Computed values

Hg2CdO3 [Cmc2_1] was studied in SevenNet-l3i5 (machine-learned potential), where its bulk elastic modulus equals 81 GPa.
TiWAlC [P-6m2] was studied in PET-MAD-S 1.6 (machine-learned potential), where its bulk elastic modulus equals 164 GPa.
Y2MnRu2 [Immm] was studied in DFT (r2SCAN), where its bulk elastic modulus equals 102 GPa.
Experimentally, UAs (Pm-3m) has a bulk modulus of 121.6 GPa (8-coordinate, high-pressure phase). UAs [Pm-3m] was studied in DFT (r2SCAN) (remark: doubtful), where its bulk elastic modulus equals 104 GPa.
Within PET-OMat-S (machine-learned potential), MnCoCu2Te4 [P-42m] is found to have a bulk elastic modulus of 20 GPa.
Cr3Pt [Pm-3m] was studied in DFT (r2SCAN), where its bulk elastic modulus equals 284 GPa.
Within PET-OMAD-S (machine-learned potential), Cs4CdSc2Cl12 [R-3m] is found to have a bulk elastic modulus of 18 GPa.
Within DFT-PBEsol, AgSbSe [Pnma] is found to have a bulk elastic modulus of 45 GPa.
Within DFT-PBEsol, Hg2GeSiP4 [I-4] is found to have a bulk elastic modulus of 80 GPa.
Within PET-OMAD-S (machine-learned potential), InAl2P2Sb [Cm] is found to have a bulk elastic modulus of 65 GPa.
Within DFT (r2SCAN), Pd5Cu3 [I4mm] is found to have a bulk elastic modulus of 176 GPa.
SrCaNi2O4 [I4/mmm] was studied in PET-OMat-S (machine-learned potential), where its bulk elastic modulus equals 99 GPa.
RuAl5 [P-3m1] was studied in DFT-PBEsol, where its bulk elastic modulus equals 104 GPa.
Mg2HfZrN4 [P2/m] was studied in HISS+SOC, where its bulk elastic modulus equals 205 GPa.
Experimentally, LaBi (rock salt (B1), Fm-3m) has a bulk modulus of 52 GPa (powder, high-pressure synchrotron XRD). lanthanum bismuthide (LaBi) [P4/mmm] (keeping the LaSb lattice) was studied in N12, where its bulk elastic modulus equals 76 GPa.
CrMn2AlB4 [Pmmm] was studied in HSE12s, where its bulk elastic modulus equals 291 GPa.
Within SevenNet-0+D3(BJ) (machine-learned potential), Sr3TaN3 [Cmcm] is found to have a bulk elastic modulus of 73 GPa.
BeZn2Te2Se [Cm] was studied in DFT (r2SCAN), where its bulk elastic modulus equals 57 GPa.
UIr3 [Pm-3m] was studied in PET-OMat-S (machine-learned potential), where its bulk elastic modulus equals 260 GPa.
Zr8V [I4/mmm] was studied in DFT-PBEsol (remark: not the ground state; doubtful), where its bulk elastic modulus equals 95 GPa.
TiMoAl6 [C2/m] was studied in PET-OMat-S (machine-learned potential), where its bulk elastic modulus equals 121 GPa.
Within DFT-PBEsol, MgIrRuNiC [Pmmm] is found to have a bulk elastic modulus of 233 GPa.
Ca2Pt2Hg [Immm] (keeping the Ca2Pt2Zn lattice) was studied in DFT (r2SCAN), where its bulk elastic modulus equals 118 GPa.
Within DFT-PBEsol, Mn2GeSe4 [I-42m] is found to have a bulk elastic modulus of 28 GPa.